Calculations on a neutral Pd antisite on the Bi site (site 3 of 3) in Bi<sub>4</sub>AgPd<sub>3</sub>Sr<sub>2</sub> (space group P-4m2, tetragonal) (calculated in a cell of 30 atoms) with DFT-HSE06 yield a density of states within about 0.4 eV of the Fermi level of 0.415 states/eV per atom.
Calculations on a neutral As-on-B antisite in B2AsP (space group P-4m2) (32-atom cell) with DFT-r2SCAN yield a mean outward shift of the defect site's first shell of neighbours of 0.323 Å and a largest shift of a host atom of 0.371 Å.
With DFT (LDA), we obtain for a neutral C interstitial in Hf2RuAl3 (space group R-3m) (24-atom cell, from the pure elements) (remark: doubtful: it includes the strain energy of another functional's geometry) a formation energy of 0.75 eV.
Calculations on substitutional Ge on the Sn site in Pt<sub>2</sub>SnS<sub>4</sub>Se<sub>2</sub> (space group P3m1, trigonal) (1 in every 4 substituted) with revM11 yield a theoretical widest gap near the Fermi level of 4.876 eV and a theoretical gap between filled and empty levels of 4.876 eV.
With DFT-HSE06, we obtain for Co substituting for Fe in MnFe2Si (space group Fm-3m) (1 in 16) (remark: doubtful: the run may have ended in a false, metastable or unconverged electronic or spin state) a density of states within about 0.4 eV of the Fermi level of 0.365 states/eV per atom, a spin polarisation near the Fermi level of -16.38 %, a net spin moment of the cell of 58.67 μB and a largest spin moment on one atom of 3.146 μB.
Calculations on Zn<sub>2</sub>CoTi<sub>3</sub> (space group P4/mmm, tetragonal) with TASK yield a density of states within about 0.2 eV of the Fermi level of 0.654 states/eV per atom.
Calculations on a neutral Ga vacancy (site 1 of 3) in Ba2Zn3Ga4Sn (space group P-4m2) (30-atom cell, from the pure elements) with DFT-PBEsol yield a formation energy of 1.16 eV.
With r2SCAN+D3(BJ), we obtain for a neutral missing As atom (site 3 of 3) in Ga<sub>6</sub>InP<sub>4</sub>As<sub>3</sub> (space group Cm, monoclinic) (calculated in a cell of 42 atoms) a theoretical gap between filled and empty levels of 0.000 eV.
With r2SCAN+SOC, we obtain for Ti substituting for Hf (next to 6 N) in Hf2VCN2 (space group P3m1) (1 in 8) (remark: doubtful: the cells may differ in a second way, such as a distortion that only some of them made, so their differences needn't come from the stated change) a substitution energy of -0.12 eV.
Calculations on Zn<sub>3</sub>Se<sub>2</sub>Te (space group I-4m2, tetragonal) with DD-PBE0 yield a theoretical widest gap near the Fermi level of 1.964 eV and a theoretical gap between filled and empty levels of 1.964 eV.
With r2SCAN+rVV10, we obtain for Ga substituting for Au (next to 6 Au, 6 La and 2 Sr) in SrLa5Au6 (space group C2/m) (1 in 18) a density of states within about 0.4 eV of the Fermi level of 0.721 states/eV per atom.
With EAM (force field), we obtain for Co<sub>4</sub>Mo (space group C2/m, monoclinic) a volume of 12.1 Å³/atom.
Calculations on a CuSr<sub>2</sub>(010) slab (space group Pnma, orthorhombic) (4.3 Å thick) with HISS yield a theoretical band gap of 0.00 eV.
With DFT-r2SCAN, we obtain for ordered CdTe<sub>0.5</sub>S<sub>0.25</sub>Se<sub>0.25</sub> (space group Cm, monoclinic) a hole mass (harmonic mean over directions) of 0.287 m_e and an energy of mixing from Cd4S3Se and Cd4Te3Se in the Cm structure of 19.76 meV/atom.
Calculations on Ti4NbCN4 (space group I4/mmm) with DFT-r2SCAN yield a theoretical band gap of 0.00 eV.
With r2SCAN+rVV10+SOC, we obtain for PbSn<sub>3</sub>Se<sub>2</sub>Te<sub>2</sub> (space group Fmm2, orthorhombic) a formation energy of -0.35 eV/atom.
With DFT-HSE06, we obtain for ScCuSe2 (space group P2/m) a theoretical widest gap near the Fermi level of 1.047 eV and a theoretical gap between filled and empty levels of 1.047 eV.
Calculations on Nb<sub>2</sub>O<sub>5</sub> (space group C2/m, monoclinic) with OFR2 (remark: doubtful: it relaxed to a cell whose proportions differ from the given one's by over 8%) yield a volume of 17.0 Å³/atom. As measured, Nb2O5 (C2/c) has a volume of 11.91 Å³/atom (diffraction).
With DFT-HSE06, we obtain for InIr<sub>4</sub>Ca<sub>2</sub>Ge<sub>3</sub> (space group C222, orthorhombic) a density of states within about 0.4 eV of the Fermi level of 0.322 states/eV per atom.
Calculations on a (101)-cut slab of CaBaAsF (film thickness ~8 Å, plane indexed on the ordered lattice, Pb replacing the outermost Ca atoms) with DFT (LDA) yield a theoretical smallest direct gap of 0.931 eV.
With DFT-r2SCAN, we obtain for MnInAl<sub>2</sub>Zn<sub>2</sub>S<sub>8</sub> (space group C2/m, monoclinic) a formation energy of -1.02 eV/atom.
Calculations on Zr4CN2O (space group Cmmm) with DFT-PBEsol yield a bulk modulus of 240 GPa.
Calculations on the (100) surface of NbNiGe (space group Pnma) (6.2 Å film) with DFT-PBEsol yield a density of states within about 0.2 eV of the Fermi level of 1.148 states/eV per atom.
With DFT-r2SCAN, we obtain for TiCaF<sub>6</sub> (space group Fm-3m, cubic) a formation energy of -3.92 eV/atom.